{"compound": "Li2DyYS4", "space_group": "P2/m", "method": "r2SCAN meta-GGA", "V/N [Å3/atom]": 20}
{"compound": "SrPtN", "space_group": "P42/mmc", "method": "r2SCAN meta-GGA", "V/N [Å3/atom]": 19}
{"compound": "C10H22Cl4Se2Sn", "space_group": "C2/c", "method": "r²SCAN+rVV10", "V/N [Å3/atom]": 11, "expt.": "volume = 11.67 Å³/atom (120 K, diffraction)"}
{"compound": "monoclinic Cs₄Y₂O₄(O₂)", "space_group": "No. 12", "method": "r2SCAN meta-GGA", "V/N [Å3/atom]": 21}